DFT results

| formula | space group | case | theory | average volume per atom [Å3/atom] | experimental value |
|---|---|---|---|---|---|
| HfZr<sub>2</sub>Ti<sub>2</sub>N<sub>5</sub> | I4/mmm | +2.4% (110) biaxial strain | GGA-PBE | 11.6 | - |
| vacancy-ordered double perovskite Cs<sub>2</sub>PdBr<sub>6</sub> | - | - | GGA-PBEsol | 32.8 | - |
| NbSiC<sub>2</sub> | P3m1 | - | GGA-PBEsol | 12.1 | - |
| SiSn | Pm-3m | - | GFN1-xTB (tight binding) | 17.2 | - |
| VCuCl2F | C2/m | at 4.5 GPa | r²SCAN | 16.5 | - |
| Fe<sub>2</sub>CoNi | I4/mmm | - | EAM (force field) | 11.4 | - |
| Ce<sub>3</sub>ZrO<sub>8</sub> | C2/m | under 5 GPa | r²SCAN | 12.5 | - |
| YHfCo<sub>11</sub> | Imm2 | - | GGA-PBEsol | 12.2 | - |
| alpha-Li<sub>3</sub>N | - | -0.5% (0001) biaxial strain | AM05 | 11.3 | unstrained Li3N (P6/mmm): volume = 11.36 Å³/atom (diffraction) |
| MoSTe | F-43m | - | r²SCAN | 22.7 | - |
| Ge2N2O | Cmc21 | - | GGA-PBE | 14.3 | volume = 13.68 Å³/atom (diffraction) |
| ZrSi<sub>5</sub>N<sub>8</sub> | I-4 | - | PET-MAD-S 1.6 (machine-learned potential) | 10.5 | - |
| orthorhombic tridymite (SiO<sub>2</sub>) | C222<sub>1</sub> | - | GGA-PBE | 15.5 | volume = 15.08 Å³/atom (diffraction) |
| TiWO<sub>5</sub> | I4mm | - | GGA-PBE | 17.7 | - |
| Ge<sub>3</sub>Si<sub>5</sub> | Amm2 | -1% (100) biaxial strain | Tersoff (force field) | 20.7 | - |
| Cs<sub>2</sub>AgBiIBr<sub>5</sub> | I4mm | under 4 GPa | GGA-PBEsol | 32.4 | - |